DFT results

DFT (LDA) predicts that neutral interstitial arsenic in gallium arsenide (GaAs) in I4̄m2 (As-rich chemical potentials, 32 atoms per supercell, biaxial ε_∥ = -2% in (001)) (remark: doubtful: it includes the strain energy of another functional's geometry) has a defect formation energy of 3.11 eV.
DFT-PBEsol predicts that zinc silicon nitride (ZnSiN₂) in P3m1 has a lattice constant a of 3.041 Å and a lattice constant c of 5.206 Å.
HSEsol gives ordered W₀.₅Mo₀.₅S₂ in P6̄m2 a theoretical largest energy gap near the Fermi level of 1.369 eV and a theoretical energy gap between occupied and unoccupied states of 1.369 eV. Experimentally, W0.5Mo0.5S2 (alloy, P63/mmc) has a band gap of 1.4 eV (photoluminescence at ambient conditions).
rSCAN gives TiTa₂C₃ in Immm a density of states within about 0.4 eV of the Fermi energy of 0.283 states/eV per atom.